First-principles data

According to optB88-vdW, CaH2GeO4 [I-42d] (6 GPa) has a volume of 9.9 Å³ per atom. According to DFT-PBEsol, B1 ScP (8 GPa) has a volume of 16.9 Å³ per atom. In experiments on ScP (Fm-3m) at ambient pressure, the volume is 18.74 Å³/atom (diffraction). According to PBE+D3(BJ), Au4C3 [R-3m] has a volume of 14.3 Å³ per atom. According to DFT (LDA), Ti2HfMoC4 [C2/m] (uniaxial strain ε = -2.4% along [010]) has a volume of 10.2 Å³ per atom.